BaErVO4 (space group P2_12_12_1) by PBE+U -> unit-cell parameter a 6.387 Å, cell parameter along the b axis 6.926 Å, unit-cell edge length c 10.96 Å
La3Re2O10 (space group C2/m), under biaxial strain of -0.75% in the (001) plane by DFT (PBE) -> unit-cell parameter a 7.883 Å, cell parameter along the b axis 7.810 Å, unit-cell edge length c 7.283 Å, ρ_calc 7.730 g/cc, ⟨d_NN⟩ 2.035 Å, shortest O–neighbor distance in the first coordination shell 1.889 Å; vs measured: La3Re2O10 (C2/m): a = 7.901, b = 7.866, c = 7.115 Å (structure determination, on the paper's own axes)
YAu2Tl (space group Fm-3m) by DFT (r2SCAN) -> unit-cell parameter a 7.044 Å, ρ_calc 13.06 g/cc, ⟨d_NN⟩ 3.050 Å, shortest Tl–neighbor distance in the first coordination shell 3.050 Å, largest Tl–ligand distance in the first coordination shell 3.050 Å
TiSi (space group Cmmm) by DFT (PBEsol) -> unit-cell parameter a 3.632 Å, cell parameter along the b axis 4.102 Å, unit-cell edge length c 3.788 Å, ρ_calc 4.470 g/cc, ⟨d_NN⟩ 2.624 Å; vs measured: TiSi (orthorhombic, Pnma): density 4.24 g/cm³
orthorhombic YbH2, uniaxial [100] strain of -1% by DFT (PBEsol) (remark: doubtful) -> unit-cell parameter a 5.571 Å, cell parameter along the b axis 3.487 Å; vs measured: YbH2 (Pnma): a = 5.871, b = 3.561, c = 6.763 Å (diffraction, on the paper's own axes)
FeNbTe4 (space group Pm) by rev-vdW-DF2 -> unit-cell parameter a 6.232 Å, cell parameter along the b axis 3.638 Å, unit-cell edge length c 12.96 Å, ρ_calc 7.450 g/cc, ⟨d_NN⟩ 2.655 Å, conventional-cell β 90.16 °
CuSn4AuBi4 (space group C2), under biaxial strain of +0.8% in the (001) plane by DFT (PBE) -> unit-cell parameter a 6.736 Å, cell parameter along the b axis 12.76 Å, unit-cell edge length c 6.561 Å, ρ_calc 9.253 g/cc, ⟨d_NN⟩ 2.894 Å, shortest Sn–neighbor distance in the first coordination shell 2.789 Å
TaMo (space group Cmmm) by DFT (PBE) -> unit-cell parameter a 3.233 Å, cell parameter along the b axis 4.670 Å, unit-cell edge length c 4.477 Å, ρ_calc 13.60 g/cc, ⟨d_NN⟩ 2.761 Å, shortest Mo–neighbor distance in the first coordination shell 2.761 Å
AgInSeS (space group I2_12_12_1), under biaxial strain of -1% in the (010) plane by DFT (PBE) -> unit-cell parameter a 5.931 Å, cell parameter along the b axis 6.189 Å, unit-cell edge length c 11.68 Å, ρ_calc 5.168 g/cc, ⟨d_NN⟩ 2.557 Å, shortest S–neighbor distance in the first coordination shell 2.525 Å
Ge3Ga2Te6 (space group R3m) by rev-vdW-DF2 -> unit-cell parameter a 4.112 Å, unit-cell edge length c 61.44 Å, ρ_calc 6.218 g/cc, ⟨d_NN⟩ 2.819 Å, shortest Te–neighbor distance in the first coordination shell 2.798 Å, largest Te–ligand distance in the first coordination shell 2.974 Å
NaCuB2Te4 (space group I422), at 4 GPa by DFT (PBEsol) -> unit-cell parameter a 7.326 Å, unit-cell edge length c 5.887 Å, ρ_calc 6.502 g/cc, ⟨d_NN⟩ 2.433 Å, shortest Te–neighbor distance in the first coordination shell 2.263 Å, largest Te–ligand distance in the first coordination shell 2.263 Å
SnSi3O8 (space group Cmmm) by DFT (PBEsol) -> unit-cell parameter a 6.040 Å, cell parameter along the b axis 6.222 Å, unit-cell edge length c 5.673 Å, ρ_calc 5.156 g/cc, ⟨d_NN⟩ 1.809 Å